| Crystal | Symmetry | measured | Functional | Mean atomic volume [A^3/atom] |
|---|---|---|---|---|
| tetragonal Cu3Ba2O4Br2 | I4/mmm, #139 | volume 20.31 Å³/atom (diffraction) | DFT-r2SCAN | 20.7 |
| triclinic Mn(SO4)2·2H2O | P-1, #2 | - | r2SCAN+U+rVV10 | 9.8 |
| rhombohedral C18H48Si4Sn | R3, #146 | - | r2SCAN+rVV10 | 9.2 |
| cubic AlV6P | Pm-3, #200 | - | DFT-r2SCAN | 12.9 |
| tetragonal Bi4Ag2YLa | P4mm, #99 | - | r2SCAN+rVV10 | 27.0 |
| Nb2CuZn | P4/mmm | - | DFT-r2SCAN | 15.3 |
| tetragonal CuFe2Ti3 | P4/mmm, #123 | - | DFT-r2SCAN | 13.7 |
| Ni7RhPt2 | P-1 | - | DFT-r2SCAN | 12.1 |
| Hf2CoZn | P4/mmm | - | DFT-r2SCAN | 16.9 |
| cubic W5Nb3 | Im-3m, #229 | - | DFT-r2SCAN | 16.5 |
| monoclinic C13H13NO2 | Cc, #9 | - | r2SCAN+rVV10 | 8.3 |
| rhombohedral Sn4RhNi2 | R-3m, #166 | - | DFT-r2SCAN | 18.8 |
| rhombohedral PdNiO3 | R-3, #148 | - | r2SCAN+U | 10.3 |
| trigonal ZnMn3CN | P-3m1, #164 | - | DFT-r2SCAN | 10.7 |
| Zr5MnRu4 | P4/mmm | - | DFT-r2SCAN | 17.6 |
| orthorhombic Cu3Pd13 | Amm2, #38 | - | DFT-r2SCAN | 14.4 |
| monoclinic C12H8CuN8NiO4 | C2/c, #15 | - | r2SCAN+rVV10 | 12.3 |
| LaScGe | I4/mmm | - | DFT-r2SCAN | 26.1 |
| orthorhombic Ru5MnV6 | Immm, #71 | - | DFT-r2SCAN | 13.3 |
| tetragonal Ni14VSi | P4/mmm, #123 | - | DFT-r2SCAN | 10.6 |
| Sc4Pd2PtAg | R-3m | - | DFT-r2SCAN | 18.3 |
| Na2YScS4 | P2/m | - | DFT-r2SCAN | 21.4 |
| tetragonal Rh2ZrY | P4/mmm, #123 | - | DFT-r2SCAN | 18.7 |
| monoclinic C7H12CuN5S3 | P21/m, #11 | - | r2SCAN+rVV10 | 10.4 |
| monoclinic CuZr2As | P21/m, #11 | - | DFT-r2SCAN | 18.0 |
| rhombohedral Pu3CeLi4S8 | R-3m, #166 | - | DFT-r2SCAN | 21.8 |
| monoclinic PuInK2Cl8 | P2/m, #10 | - | r2SCAN+rVV10 | 30.4 |
| rhombohedral ZnPdMgSr | R3m, #160 | - | DFT-r2SCAN | 24.5 |
| trigonal IrTiBaO6 | P312, #149 | - | DFT-r2SCAN | 14.9 |
| Na3LaNp2Te6 | C2/m | - | r2SCAN+rVV10 | 33.2 |
| tetragonal Rh5HfSc2Si2 | P4/mbm, #127 | - | DFT-r2SCAN | 15.6 |
| monoclinic OsCaSr2O6 | P21/c, #14 | - | DFT-r2SCAN | 13.7 |